Calculated properties

zirconia [P21/m, No. 11], spin-restricted / r²SCAN+rVV10 / computed least direct gap: 4.80 eV [experiment: ZrO2 (monoclinic, P21/c): smallest direct gap 5.3 eV (electron energy loss spectroscopy)]
chromium vanadium oxide CrV3O8 [P-1, No. 2] / r²SCAN+U / shear modulus: 59 GPa / Young's modulus: 158 GPa
bismuth gallium titanium sulfide BiGaTiS5 [P-1, No. 2] / r²SCAN+rVV10 / computed band gap: 0.6 eV
bismuth antimonide [Pmma, No. 51] / r²SCAN+D4 / formation energy: 0.0 eV/atom
yttrium indium nitride YIn2N3 [P-3m1, No. 164] / r²SCAN / volume: 13 Å³/atom
yttrium silicide Y8Si [P21/c, No. 14] / r²SCAN (remark: the magnetic order is undecided) / magnetic moment: 0.5 μB/atom
CdMn2S3 [Cc] / r²SCAN / computed band gap: 2.1 eV
Ir2O3F [P2/m] / r²SCAN / formation energy: -0.9 eV/atom